Calculated properties

formula  symmetry  case  theory  remark  result  experiment
N2 P1 V6  P312  -  DFT-PBEsol  doubtful: the average over energy may be far from the value at the Fermi level itself, and can even change the other way  density of electronic states g(E) within roughly 0.4 eV on either side of the Fermi level 0.703 states/eV per atom  -
SnSi2CGe2  P3m1  -  rSCAN  doubtful  density of electronic states g(E) within roughly 0.4 eV on either side of the Fermi level 0.092 states/eV per atom  -
C1 N2 Zr3  C2/m  -  rSCAN  -  density of electronic states g(E) within roughly 0.4 eV on either side of the Fermi level 0.282 states/eV per atom  -
Mn5Ge3  P63/mcm  on the lattice of Mn5Si3  WC  -  density of electronic states g(E) within roughly 0.4 eV on either side of the Fermi level 0.788 states/eV per atom; spin polarization near EF -8.58 %; largest on-site spin moment 2.845 μ_B  unstrained Mn5Ge3 (hexagonal D8_8 (Mn5Si3 type), P63/mcm): ordered moment 2.82 μB (single crystal, for Mn, 2 K, isothermal dc magnetization)
HfVO4  Pc  -  DFT (LDA)  doubtful  density of electronic states g(E) within roughly 0.4 eV on either side of the Fermi level 0.426 states/eV per atom; spin polarization near EF 91.75 %  -
zirconium tantalum niobium nitride (ZrTaNbN₃)  C2/c  +1% [001] uniaxial strain, lateral dimensions fixed  DFT-PBE  -  density of electronic states g(E) within roughly 0.4 eV on either side of the Fermi level 0.351 states/eV per atom; strain energy per atom 1.611 meV/atom; uniaxial stress (tension positive) 4.665 GPa  -
titanium tantalum niobium boride (Ti₂TaNbB₈)  Pmmm  (100) in-plane biaxial strain of +3%  DFT-PBEsol  -  density of electronic states g(E) within roughly 0.4 eV on either side of the Fermi level 0.271 states/eV per atom; strain energy per atom 30.04 meV/atom; mean in-plane stress (negative in compression) 17.60 GPa  -
cobalt rhodium nickel phosphide (Co₂RhNiP₂)  P6̄2m  -  DFT (LDA)  doubtful  density of electronic states g(E) within roughly 0.4 eV on either side of the Fermi level 0.844 states/eV per atom; spin polarization near EF -7.94 %  -
vanadium tantalum niobium sulfide (VTa₂NbS₈)  Pmmm  -  PBE+U  -  density of electronic states g(E) within roughly 0.4 eV on either side of the Fermi level 0.388 states/eV per atom; spin polarization near EF 17.40 %; largest on-site spin moment 1.797 μ_B  -
rhodium platinum oxide (RhPtO₄)  Pmmm  (001) in-plane biaxial strain of -1.2%  DFT-PBE  -  density of electronic states g(E) within roughly 0.4 eV on either side of the Fermi level 0.546 states/eV per atom; strain energy per atom 5.685 meV/atom; mean in-plane stress (negative in compression) -6.939 GPa  -
hafnium zirconium niobium oxide (Hf₂ZrNbO₈)  Pmm2  (001) in-plane biaxial strain of +2%, no out-of-plane cell relaxation  revPBE  doubtful: the average over energy may be far from the value at the Fermi level itself, and can even change the other way  density of electronic states g(E) within roughly 0.4 eV on either side of the Fermi level 0.250 states/eV per atom  -
WRe3O12  Pmm2  +1.6% uniaxial strain along [100]  DFT (LDA)  doubtful  density of electronic states g(E) within roughly 0.4 eV on either side of the Fermi level 0.360 states/eV per atom  -
intermetallic Zr₁₀AlIn₆Sn  P3̄1m  -  DFT (r2SCAN)  -  density of electronic states g(E) within roughly 0.4 eV on either side of the Fermi level 0.909 states/eV per atom  -
yttrium scandium indium arsenide (Y₃Sc₂InAs₆)  P3m1  -  DFT (r2SCAN)  -  density of electronic states g(E) within roughly 0.4 eV on either side of the Fermi level 0.135 states/eV per atom; polycrystalline shear modulus in the Voigt-Reuss-Hill approximation 47.47 GPa; Hill Young's modulus EH 119.6 GPa; C11 150.3 GPa; C12 46.20 GPa; C13 52.93 GPa  -
ordered ReSe₁.₂₅Te₀.₇₅  P3m1  using the W₄Se₅Te₃ cell parameters  DFT (LDA)  -  density of electronic states g(E) within roughly 0.4 eV on either side of the Fermi level 0.826 states/eV per atom; spin polarization near EF 1.07 %  -
intermetallic Au₃Ag₂Cu₇  P4̄m2  -  AM05  doubtful  density of electronic states g(E) within roughly 0.4 eV on either side of the Fermi level 0.247 states/eV per atom  -
hafnium molybdenum chromium nitride (Hf₃Mo₂CrN₆)  P3m1  -  DFT (r2SCAN)  not the ground state  density of electronic states g(E) within roughly 0.4 eV on either side of the Fermi level 0.326 states/eV per atom; spin polarization near EF 4.60 %; largest on-site spin moment 2.148 μ_B  -
Fe8Co7Ni  P4/mmm  at 6 GPa  DFT-PBE  doubtful  density of electronic states g(E) within roughly 0.4 eV on either side of the Fermi level 0.820 states/eV per atom; spin polarization near EF -59.72 %  -
Co5 Ge3 Ni2 Si1  P6̄m2  at a pressure of 12 GPa  DFT-PBE  -  density of electronic states g(E) within roughly 0.4 eV on either side of the Fermi level 0.808 states/eV per atom; spin polarization near EF -22.14 %; largest on-site spin moment 0.739 μ_B  -
intermetallic Ti₄Ir₇Co  C2/m  using the Sc₄Ir₇Co cell parameters  RPBE  -  density of electronic states g(E) within roughly 0.4 eV on either side of the Fermi level 1.331 states/eV per atom  -
Ag1 Lu1 O12 Sb4  P1̄  -  DFT-PBEsol  doubtful  density of electronic states g(E) within roughly 0.4 eV on either side of the Fermi level 0.061 states/eV per atom  -
MnCd3O4  P4/mmm  -  DFT-PBE  -  density of electronic states g(E) within roughly 0.4 eV on either side of the Fermi level 0.064 states/eV per atom; largest on-site spin moment 4.454 μ_B  -
V6O7F5  Amm2  Amm2 order with 43% unlike pairs  DFT-PBEsol  -  density of electronic states g(E) within roughly 0.4 eV on either side of the Fermi level 0.451 states/eV per atom; spin polarization near EF 90.23 %; largest on-site spin moment 1.620 μ_B; relative energy vs. the Amm2 ordering with 62% heteroatomic pairs -54.85 meV/atom  -
ZrMo3N4  P-3m1  -  AM05  -  density of electronic states g(E) within roughly 0.4 eV on either side of the Fermi level 0.403 states/eV per atom  -
iron cobalt boride (Fe₃Co₅B₄)  Amm2  +3% axial strain in the [010] direction  DFT-PBE  -  density of electronic states g(E) within roughly 0.4 eV on either side of the Fermi level 0.886 states/eV per atom; spin polarization near EF -39.92 %; largest on-site spin moment 2.135 μ_B; strain energy per atom 5.015 meV/atom; uniaxial stress (tension positive) 6.709 GPa  -
Co6 Ge5 Si1 Ti1  P6mm  +0.75% axial strain in the [0001] direction  DFT-PBEsol  -  density of electronic states g(E) within roughly 0.4 eV on either side of the Fermi level 0.785 states/eV per atom; spin polarization near EF -0.50 %; largest on-site spin moment 0.203 μ_B; strain energy per atom 0.681 meV/atom; uniaxial stress (tension positive) 2.617 GPa  -
hafnium tungsten titanium oxide (HfW₂TiO₈)  Cmmm  -0.5% axial strain in the [001] direction  DFT-PBE  -  density of electronic states g(E) within roughly 0.4 eV on either side of the Fermi level 0.418 states/eV per atom; strain energy per atom 0.299 meV/atom; uniaxial stress (tension positive) -1.514 GPa  -
WMoGe2Si2  Cm  -3% biaxial strain in the (010) plane, other dimensions held  DFT-PBE  -  density of electronic states g(E) within roughly 0.4 eV on either side of the Fermi level 0.168 states/eV per atom; strain energy per atom 42.55 meV/atom; mean in-plane stress (negative in compression) -16.79 GPa  -
silver selenide (AgSe)  Fm3̄m  -  WC  -  density of electronic states g(E) within roughly 0.4 eV on either side of the Fermi level 0.475 states/eV per atom  -
ordered Hf₀.₂₅Ti₀.₇₅Si  Pmmn  -  SCAN  -  density of electronic states g(E) within roughly 0.4 eV on either side of the Fermi level 0.494 states/eV per atom  -
boron antimonide  I4/mmm  -  DFT-PBE  doubtful  density of electronic states g(E) within roughly 0.4 eV on either side of the Fermi level 0.417 states/eV per atom  -
TlCd  P4/mmm  -  WC  -  density of electronic states g(E) within roughly 0.4 eV on either side of the Fermi level 0.420 states/eV per atom  -